Formula; Space group; System; Functional; Remark; Calculated lowest direct bandgap [eV]; observed
alpha-SeBr; -; at 4 GPa; GW (G0W0@PBE); -; 1.655; -
GaSe; -; 2D sheet, on the lattice of GaTe; HSE06@PBE; -; 1.913; -
tetragonal Y3Si6N11; P4bm, no. 100; at 3 GPa; TPSS; -; 3.173; -
rhombohedral SnSi4C5; R3m, no. 160; -; HSE06 hybrid DFT; -; 3.379; -
monoclinic Na3BN2; P21/c, no. 14; +1.6% biaxial strain in the (100) plane, other dimensions held; rev-vdW-DF2; -; 1.726; -
monoclinic In3TeSeS; Cm, no. 8; -; HSE06 hybrid DFT; doubtful: the step to a band edge, which was taken from another method's bands, may not hold here; 0.982; -
trigonal ScIn2N3; P3m1, no. 156; -; DFT-LDA; -; 0.815; -
GeBi2Te4; -; 2D sheet, +2% biaxial strain in its plane; HSE06 hybrid DFT; -; 0.831; -
4H-SiC; -; +1.5% biaxial strain in the (0001) plane, other dimensions held; GFN1-xTB (tight binding); -; 3.127; unstrained SiC (cubic, F-43m): smallest direct gap = 6.0 eV (300 K)
tetragonal TiWO5; I4mm, no. 107; -; HSE06 hybrid DFT; -; 1.921; -
PSe; P-3m1; +2.25% uniaxial strain along [11-20]; B3LYP; doubtful: the step to a band edge, which was taken from another method's bands, may not hold here; 0.521; -
monoclinic ScIn3Ga2N6; Cm, no. 8; on the lattice of ScIn3Al2N6; SCAN; -; 1.224; -
In3GaSe2S2; P3m1; -; PBE+D3(BJ); -; 0.579; -
orthorhombic perovskite KNbO3; -; -; PW91; -; 2.816; -
hexagonal GeSiO4; P63, no. 173; at 12 GPa; PBE0@PBE; -; 7.371; -
tetragonal KLaHf2O6; I-42m, no. 121; +3% uniaxial strain along [001]; DFT (PBE); -; 4.058; -
hexagonal CsMgCl3; P63/mmc; -; HSE06@PBE; -; 6.455; band gap = 8.5 eV
hexagonal In2SeS; P-6m2, no. 187; -; r2SCAN+D4; -; 0.957; -
NaCuCl2; R-3m; on the lattice of NaCuBr2; r2SCAN meta-GGA; -; 1.486; -
cubic LiLu4ScS8; F-43m, no. 216; -; optB88-vdW; -; 1.924; -
Li5Cl4Br; I4/mmm; at 16 GPa; LDA (VWN); -; 5.966; -
h-BN; P63/mmc, no. 194; +3.38% shear strain between [11-20] and [1-100]; PBE+D2; -; 3.551; BN (hexagonal (layered), P63/mmc): smallest direct gap = 6.42 eV (film, 300 K, photocurrent excitation spectroscopy)
tetragonal ScNbO4; P-4m2, no. 115; -; GW (G0W0@LDA); -; 3.311; ScNbO4 (P2/c): optical gap = 4.8 eV (from a fit with excitons, not a Tauc plot, at room temperature, by diffuse reflectance, on a powder)
rhombohedral InAlPSb; R3m, no. 160; -; HSE06@PBE; -; 0.729; -